- trigonal Cu<sub>2</sub>GaAlO<sub>4</sub> (space group P-3m1, #164): PBEsol+U+D3 electron effective mass 0.49 electron masses
- Pb2CdSnSe4 (space group R3m): r2SCAN volume 27.2 Å³ per atom
- α-PbO2-type GeO2 (space group Pbcn), +1.5% biaxial strain in the (001) plane: HSEsol theoretical band gap 3.69 eV; vs measured: unstrained GeO2 (rutile, P42/mnm): band gap 4.68 eV (10 K, optical absorption)
- monoclinic ordered Mg<sub>0.5</sub>Cd<sub>0.5</sub>Te (space group Pm, #6): r2SCAN+D3(BJ) volume 34.1 Å³ per atom
- rhombohedral KInO<sub>2</sub> (space group R3m, #160): r2SCAN (remark: without LO-TO splitting) highest zone-center phonon 487 cm⁻¹
- tetragonal ScCuSe<sub>2</sub> (space group P-42<sub>1</sub>m, #113): MACE-MPA-0 (machine-learned potential) formation energy -1.10 eV per atom
- trigonal Sr<sub>2</sub>CdBr<sub>6</sub> (space group P-31m, #162), at 1.5 GPa: vdW-DF-cx volume 31.6 Å³ per atom
- SnSe2O6 (space group P21/c): r2SCAN mean distance from Sn to its 6 nearest neighbours 2.053 Å
- ZrSe2 (space group I-42d): PBEsol theoretical band gap 1.41 eV; vs measured: ZrSe2 (P-3m1): optical gap 1.2 eV (nominal composition, actually Se-deficient, optical measurements)
- hexagonal InCu (space group P6<sub>3</sub>/mmc, #194): HSE06 theoretical band gap 0.00 eV
- BeHgS2 (space group Cm), +0.75% biaxial strain in the (001) plane: PBEsol (remark: doubtful) mean electronic relative permittivity 7.553, long-wavelength refractive index (mean over directions) 2.748
- tetragonal ZrTa<sub>7</sub> (space group P4/mmm, #123): EAM (force field) volume 18.5 Å³ per atom
- 3R-silver indium oxide, -1% uniaxial strain along [11-20]: HSE06 theoretical band gap 1.66 eV; vs measured: unstrained AgInO2 (R-3m): band gap 2.0 eV
- rhombohedral ordered Si<sub>0.3</sub>Ge<sub>0.7</sub> (space group R3m, #160), +2% biaxial strain in the (0001) plane, other dimensions held: AM05 energy relative to the unstrained cell 10.04 meV/atom, mean in-plane stress, positive in tension 3.470 GPa
- tetragonal Mg<sub>2</sub>SiTe<sub>4</sub> (space group I-42m, #121): r2SCAN (remark: without LO-TO splitting) highest zone-center phonon 365 cm⁻¹
- IrBiTe (space group P213): PBEsol Poisson's ratio (Hill average) 0.262, longitudinal speed of sound in a polycrystal 4.172 km/s, transverse speed of sound in a polycrystal 2.368 km/s, elastic Debye temperature 275.2 K
- Ac4Se3STe2 (space group Cm): PBEsol bulk modulus 49 GPa
- monoclinic K<sub>2</sub>RbSc<sub>3</sub>Se<sub>6</sub> (space group Cm, #8): PET-MAD-S 1.6+D3(BJ) (machine-learned potential) (remark: without LO-TO splitting) highest zone-center phonon 291 cm⁻¹
- paramontroseite VO2 (space group Pnma), +2% biaxial strain in the (001) plane, other dimensions held: LDA theoretical band gap 0.00 eV; vs measured: unstrained VO2 (phase not stated): band gap 0.6 eV (approximate value)
- RuPtGaAl (space group F-43m): HISS elastic constant C44 113.2 GPa, Poisson's ratio (Hill average) 0.311, longitudinal speed of sound in a polycrystal 5.544 km/s, transverse speed of sound in a polycrystal 2.905 km/s, elastic Debye temperature 406.4 K
- LuAuO2 (space group P63/mmc): N12 theoretical smallest direct gap 2.805 eV
- BaSn2Te3 (space group P-3m1): TM formation energy -0.77 eV per atom
- HfReS2Te2 (space group P3m1): TM density of states within about 0.2 eV of the Fermi level 0.602 states/eV per atom
- cubic ZrV<sub>4</sub>W (space group F-43m, #216), at 3 GPa: HSE06 volume 14.7 Å³ per atom